Computed values

Compound  Symmetry  System  Functional  Remark  Result  expt.
NbNi2Te3  #11  -  Meep, on r2SCAN+rVV10  -  WGP extinction ratio at 365 nm 24.0 dB; transmission of the wire grid at 365 nm 65 %  -
Bi5S7  #12  -  r2SCAN+rVV10  -  E_form -0.37 eV/atom  -
ordered Ga0.75Al0.25N  #31  -  r2SCAN  -  crystal density 5.45 g/cm3; decomposition energy ΔE_d (compound minus competing phases) 2 meV/atom; crystal binding energy relative to isolated atoms 4.80 eV/atom  -
Sr2NdBiO6  P21/c  (11-3) surface  r2SCAN  4f levels left out  ionization energy 5.17 eV  -
copper monofluorophosphate  #14  -  HSE06+D3  -  integrated molar absorption coefficient of the strongest IR line at the HSE06 level 799 km/mol per formula unit; volume-normalised total infrared band strength at the HSE06 level 42.25 km/mol per Å³; relative contribution of the most intense peak to the total infrared intensity at the HSE06 level 24 %; maximum phonon frequency ω_max at Γ (HSE06, no NAC) 1271 cm^-1  -
Pa3Al  I4/mmm  -  anisotropic Eliashberg theory in r2SCAN  -  anisotropic Migdal–Eliashberg critical temperature T_c calculated with r²SCAN 0.3 K  -
K2MgTe2  #72  (130) face  r2SCAN+rVV10  -  specific surface energy 0.30 J/m^2  -
Mg2Al2S5  #164  -  r2SCAN  -  bulk modulus 34 GPa  -
scandium niobate  #65  -  HSE06  -  computed energy gap 3.63 eV  ScNbO4 (monoclinic wolframite-type, P2/c): band gap = 4.8 eV (powder, UV-vis diffuse reflectance)
ZnIn2GeN4  #31  temperature: 300, mass of: N, mass: 28.0  Boltzmann equation in r2SCAN, with N's mass set to 28  -  Tr(κ_ph)/3 at T = 300 K from the phonon Boltzmann equation at the r2SCAN level, with one atomic species assigned a different mass 27.12 W/(m·K); lattice thermal conductivity along the most conductive direction at 300 K (BTE, r2SCAN, atomic mass of one element changed) 29.65 W/(m·K); minimum over directions of the lattice thermal conductivity κ_l at 300 K from r2SCAN Boltzmann transport with mass substitution on one element 25.41 W/(m·K); ratio of maximum to minimum directional lattice thermal conductivity at 300 K from the Boltzmann transport equation with r2SCAN and an altered atomic mass for one element 1.17; orientationally averaged lattice thermal conductivity κ_l at 300 K with monoisotopic elements and mass substitution on one species (Peierls–Boltzmann equation, r2SCAN) 27.55 W/(m·K); mean relative phonon linewidth at 300 K (BTE, r2SCAN, one element's mass changed) 0.71 %  -
Ta8InC4  #12  -  phonons alone in r2SCAN, at 300 K  -  electron λ_mfp (300 K, r2SCAN) 3.7 nm  -
GaAl4Sb5  Imm2  (010) surface  r2SCAN  -  specific surface energy 0.60 J/m^2  -